First-principles data

MgCu2SiS4 in I-42m, +0.75% biaxial strain in the (001) plane
functional: DFT (LDA)
calculated minimum vertical band gap: 1.709 eV
experiment: unstrained MgCu2SiS4 (Pmn21): band gap = 3.2 eV (powder, UV/Vis/NIR diffuse reflectance)

TiSi5C6 in P3m1
functional: DFT-PBEsol
lowest zone-center optical phonon frequency (negative if imaginary): 77.38 cm-1

CaBi in P6₃/mmc, hexagonal, (0001) in-plane biaxial strain of -0.8%
functional: DFT (LDA)
remark: doubtful
strain energy E_s: 1.438 meV/atom

HfTa₂C₂ in Immm, orthorhombic
functional: PET-OMAD-S (machine-learned potential)
average volume per atom: 13.4 Å³ per atom

ordered CdSe₀.₇₅Te₀.₂₅ in P3m1, trigonal
functional: PET-MAD-S 1.6 (machine-learned potential)
average volume per atom: 30.4 Å³ per atom

PtAg in P6̄m2, hexagonal
functional: DFT-r2SCAN
formation energy from the elements: -0.07 eV atom⁻¹

La₄Ni₃PtSi₄ in C2, monoclinic
functional: MACE-MPA-0 (machine-learned potential)
shear modulus (VRH average): 30.51 GPa
E_VRH: 81.26 GPa
Γ-point frequency of the computational cell's topmost phonon branch: 285.6 cm-1
excess enthalpy over a mechanical mixture of I41md LaNiSi and I41md LaPtSi: 0.296 meV/atom
ν_VRH: 0.332
polycrystalline P-wave velocity: 4.211 km s⁻¹

PtSBr₂ in P2₁/m, monoclinic
functional: rVV10
formation energy from the elements: -0.44 eV atom⁻¹

TaMo₅ in P2/m, monoclinic, +2% [100] uniaxial strain
functional: CHGNet 0.3.0 (machine-learned potential)
average volume per atom: 16.3 Å³ per atom

Zn2SeTe in P3m1
functional: DFT-PBEsol
average volume per atom: 25.1 Å³ per atom

2H-YCuO₂, +1.6% [0001] uniaxial strain
functional: LDA (VWN)
calculated band-gap energy: 2.61 eV
experiment: unstrained YCuO2 (phase not stated): optical gap = 3.5 eV

KAgCdSe₂ in P2/c, monoclinic
functional: PET-MAD-S 1.6+D3(BJ) (machine-learned potential)
shear modulus (VRH average): 8.20 GPa
E_VRH: 21.76 GPa
ν_VRH: 0.327
polycrystalline P-wave velocity: 2.546 km s⁻¹
v_t (polycrystal): 1.290 km s⁻¹
Debye temperature from elastic constants: 141.5 K

InAl₃P₃Sb in R3m, rhombohedral
functional: DFT-r2SCAN
harmonic average of the effective mass of holes over crystal directions: 0.281 mₑ

bismuth sulfobromide in P2₁/m, monoclinic
functional: vdW-DF-C09
calculated band-gap energy: 1.19 eV
experiment: BiSBr (Pnma): band gap = 1.95 eV (experimental value quoted from Springer Materials)

La₄S₂TeSeH₄ in C2/m, monoclinic, (001) in-plane biaxial strain of +2.4%
functional: DFT-PBEsol
average volume per atom: 19.5 Å³ per atom

Na2ScBiS4 in P2/m
functional: r²SCAN+D3(BJ)-ATM
remark: doubtful
harmonic average of the effective mass of holes over crystal directions: 0.822 mₑ